{"formula": "Dy2Rh3Si5", "sg": "C2/c", "xc": "DFT (r2SCAN)", "reflectance at 450 nm [%]": 41, "reflectance at 550 nm [%]": 44, "reflectance at 633 nm [%]": 46, "reflectance at 650 nm [%]": 47}
{"formula": "Al₆Ga₂Ag₃", "sg": "R3̄m, rhombohedral", "xc": "DFT (r2SCAN)", "product of resistivity and electron mean free path along the least favourable axis [×10⁻¹⁶ Ω m²]": 14.4}
{"formula": "MoZn7", "sg": "Fm-3m", "xc": "DFT (r2SCAN)", "modulus of elasticity in shear [GPa]": 51.6, "Young's modulus of elasticity [GPa]": 135, "Poisson's ratio": 0.31, "mass per unit volume [g/cm3]": 8.05, "modulus of hydrostatic compression [GPa]": 118, "universal anisotropic index": 1.2}
{"formula": "InUCl5", "sg": "C2/c", "xc": "r²SCAN+U", "hole effective mass mh* at 3° from [100] [mₑ]": 3.8, "hole eff. mass (b direction) [mₑ]": 4.5, "hole effective mass mh* at 3° from the (001) normal [mₑ]": 16}
{"formula": "TaCuO₃", "sg": "Pnma, orthorhombic", "xc": "DFT (r2SCAN)", "calculated smallest direct gap including spin–orbit coupling (SOC) [eV]": 0.91, "measured": "TaCuO3 (R-3c): band gap = 2.23 eV (powder, diffuse reflectance)"}
{"formula": "CuZr6N4", "sg": "Cmcm", "xc": "DFT (r2SCAN)", "ε″ (interband, 3 eV)": 8.9, "ε″ (interband, 5 eV)": 7.1}
{"formula": "Np₃Th₅S₈", "sg": "R3̄m, rhombohedral", "xc": "DFT (r2SCAN)", "modulus of elasticity in shear [GPa]": 39.2, "Young's modulus of elasticity [GPa]": 105, "Poisson's ratio": 0.34, "mass per unit volume [g/cm3]": 9.62, "modulus of hydrostatic compression [GPa]": 109, "universal anisotropic index": 8.5}
{"formula": "AlZr₆As₂", "sg": "P6̄2m, hexagonal", "xc": "DFT (r2SCAN)", "incompressibility [GPa]": 124}
{"formula": "Ni₃Ba₂Ge₂", "sg": "Pmma, orthorhombic", "xc": "DFT (r2SCAN)", "Ge 4p orbital occupancy per atom": 3.6, "occupied Ge 4p band center relative to the Fermi level [eV]": -2.85}
{"formula": "CrCs₂IF₆", "sg": "I4/mmm, tetragonal", "xc": "r²SCAN+U", "volume [A^3/atom]": 21.2}
{"formula": "Zn₂Rh₃Y", "sg": "P6/mmm, hexagonal", "xc": "DFT (r2SCAN)", "CIELAB lightness": 83, "a*": 2, "yellowness (b*)": 7, "colour coordinate C* (CIELAB)": 8}
{"formula": "Ti2VO6", "sg": "Pnnm", "xc": "r²SCAN+U", "average QTAIM charge of Ti [e]": 2.40, "average QTAIM charge of V [e]": 2.23, "average QTAIM charge of O [e]": -1.17}
{"formula": "RbK2Au3Sb2", "sg": "R-3m", "xc": "r²SCAN+rVV10", "ΔEf [eV/atom]": -0.52}
{"formula": "CaSr₃N₂", "sg": "C2/m, monoclinic", "xc": "r²SCAN+rVV10", "N 2p orbital occupancy per atom": 4.9, "occupied N 2p band center relative to the Fermi level [eV]": -1.88}
{"formula": "Zn₄PdIr", "sg": "C2/m, monoclinic", "xc": "DFT (r2SCAN)", "unscreened plasma frequency [eV]": 6.16, "RMS Fermi velocity [×10⁵ m/s]": 8.20, "figure of merit ρ0λ [×10⁻¹⁶ Ω m²]": 11.0, "minimum plasma frequency [eV]": 5.26, "Drude plasma energy (maximum over directions) [eV]": 6.89, "resistivity–mean free path product along the best axis [×10⁻¹⁶ Ω m²]": 9.14}
{"formula": "La12SnGe4S28", "sg": "P1", "xc": "DFT (r2SCAN)", "incompressibility [GPa]": 62}